Simulation summary

Task: estimate the PET-OMat-S (machine-learned potential) result for InGaPAs (space group P3m1) (-3% uniaxial strain along [0001], other dimensions held).
Answer: lowest ω_opt(Γ) (< 0 if imaginary) 46.31 cm-1

Q: What does GGA-PBEsol give for Ni4Fe3Mn3 (space group P4/mmm) (+3.6% strain applied along the [110] axis) (remark: doubtful)?
A: The lattice parameter a is 2.463 Å, the length of lattice vector c is 17.59 Å, the density ρ is 8.837 g/cm3, the mean distance to the closest neighbouring atom is 2.435 Å, the shortest Fe–X distance (X in the first shell) is 2.402 Å and the longest Fe–neighbour distance in the first coordination sphere is 2.526 Å.

Q: What does MS2 give for In3AlP4 (space group P-43m)?
A: The V/N is 24.2 Å3/atom.

Q: What does GFN1-xTB (tight binding) give for Ga5In3P8 (space group P3m1)?
A: The bulk modulus K is 71 GPa.

Q: What does GGA-PBE give for GeSi3C3Sn (space group P3m1) (-1.6% uniaxial strain along [11-20])?
A: The ⟨ε⊥⟩ is 0.365 %.

Task: estimate the GGA-PBE result for HfGeO4 (space group Cmmm).
Answer: density ρ 7.736 g/cm3, mean distance to the closest neighbouring atom 1.959 Å, lattice parameter a 6.567 Å, lattice parameter b 6.702 Å, length of lattice vector c 3.074 Å and mean Hf-site bond distance (CN = 6) 2.075 Å

Q: What does rigid-ion Morse (force field) give for Sr2TiSnO6 (space group P4/mmm)?
A: The V/N is 12.8 Å3/atom.

Task: estimate the PET-MAD-S 1.6 (machine-learned potential) result for WK2F4Cl2 (space group P4/mmm) (remark: doubtful: it relaxed to a cell whose proportions differ from the given one's by over 8%).
Answer: ΔEf -1.97 eV/atom

Q: What does GGA-PBE give for Zr2Ti3N5 (space group C2/m) (-0.75% biaxial strain in the (001) plane)?
A: The V/N is 10.6 Å3/atom.

As measured, TiSrO3 (I4/mcm) has a volume of 11.84 Å³/atom (diffraction).
Q: What does r2SCAN meta-GGA give for antiferrodistortive TiSrO3?
A: The V/N is 11.9 Å3/atom.

Q: What does vdW-DF2 give for TiSi3O8 (space group C2/m)?
A: The V/N is 9.1 Å3/atom.

Q: What does GGA-PBE give for a sheet of PbHfNP (+3% biaxial strain in its plane)?
A: The mean distance to the closest neighbouring atom is 2.429 Å, the out-of-plane distance between the outermost atoms is 4.117 Å, the shortest P–X distance (X in the first shell) is 2.700 Å and the longest P–neighbour distance in the first coordination sphere is 2.859 Å.

Task: estimate the GGA-PBEsol result for RbH (space group Fm-3m) (same cell size and shape as CsH) (remark: without LO-TO splitting).
Answer: highest-frequency Γ mode without LO–TO splitting 298 cm-1

Q: What does GGA-PBE give for CdZnS2 (space group P-4m2)?
A: The orientationally averaged effective hole mass (harmonic average) is 0.328 m0.

Q: What does HSE06@PBE give for SrBiO3 (space group P21/c) (+1.5% biaxial strain in the (001) plane)?
A: The theoretical minimum direct band gap is 1.835 eV.

Task: estimate the DFT-LDA result for In6Ag4K (space group P-6m2).
Answer: elastic stiffness constant C33 97.68 GPa, elastic stiffness constant C44 25.08 GPa, polycrystalline Poisson's ratio ν (Hill average) 0.360, aggregate compressional wave velocity VP 3.382 km/s, S-wave velocity of the polycrystalline material 1.581 km/s and elastic Debye temperature θD 188.2 K

Q: What does GGA-PBE give for Ni3PtSi2 (space group P-3m1)?
A: The theoretical electronic band gap is 0.00 eV.

Task: estimate the PET-MAD-S 1.6 (machine-learned potential) result for ZnSiN2 (space group P-6m2).
Answer: ΔEf 0.32 eV/atom

Q: What does PET-OMAD-S (machine-learned potential) give for Ni3CoSi4 (space group R3) (ε_biax = -3% in the (0001) plane)?
A: The V/N is 10.6 Å3/atom.

Q: What does rev-vdW-DF2 give for TiWSeTe3 (space group P3m1) (at a pressure of 3 GPa) (remark: without LO-TO splitting)?
A: The highest-frequency Γ mode without LO–TO splitting is 312 cm-1.

Q: What does GGA-PBEsol give for Ti2FeS2Se2 (space group C2/m)?
A: The Fermi-level density of states is 0.514 states/eV per atom.

Q: What does GGA-PBE give for Sn2Cu3Ni3 (space group Pm) (at a pressure of 3 GPa)?
A: The longest Ni–neighbour distance in the first coordination sphere is 2.847 Å and the volumetric strain is -2.072 %.

Q: What does r2SCAN meta-GGA give for Si8C3Ge5 (space group Pm)?
A: The V/N is 17.2 Å3/atom.

Experimentally, Pd5Sr (P6/mmm) has a volume of 18.37 Å³/atom (diffraction).
Task: estimate the GGA-PBEsol result for Pd5Sr (space group P6/mmm).
Answer: V/N 18.1 Å3/atom

Task: estimate the MACE-MPA-0 (machine-learned potential) result for Sn4Pb2S3Se3 (space group P2/m).
Answer: polycrystalline shear modulus in the Voigt-Reuss-Hill approximation 21.09 GPa, E_Hill 55.46 GPa, polycrystalline Poisson's ratio ν (Hill average) 0.315, aggregate compressional wave velocity VP 3.549 km/s, S-wave velocity of the polycrystalline material 1.845 km/s and elastic Debye temperature θD 204.1 K

Task: estimate the PET-OMAD-S+D3(BJ) (machine-learned potential) result for Cs2HgSe (space group Fm-3m).
Answer: polycrystalline shear modulus in the Voigt-Reuss-Hill approximation 9.89 GPa, E_Hill 25.66 GPa, elastic stiffness constant C11 26.37 GPa, elastic stiffness constant C12 18.45 GPa, elastic stiffness constant C44 17.93 GPa and polycrystalline Poisson's ratio ν (Hill average) 0.297

Q: What does r2SCAN meta-GGA give for Mn2SrSb2O8 (space group R-3)?
A: The magnetic moment is 0.00 μ_B/atom.

Task: estimate the GGA-PBEsol result for Al2NiCo (space group P2/m) (ε_biax = -1.5% in the (010) plane).
Answer: magnetic moment 0.13 μ_B/atom

Q: What does TPSS give for WCdMg2Se6 (space group Imm2) (remark: doubtful: the gap is so narrow that the bands may be inverted)?
A: The orientationally averaged effective hole mass (harmonic average) is 0.451 m0.

Q: What does rev-vdW-DF2 give for CrVS2Se2 (space group P3m1)?
A: The ΔEf is -0.76 eV/atom.

Task: estimate the DFT-LDA result for Nb2Zr2HfN5 (space group I4mm) (at a pressure of 20 GPa).
Answer: density of states within about 0.2 eV of the Fermi energy 0.318 states/eV per atom

Q: What does DFT-LDA give for ZrOS (space group P213)?
A: The theoretical electronic band gap is 2.32 eV.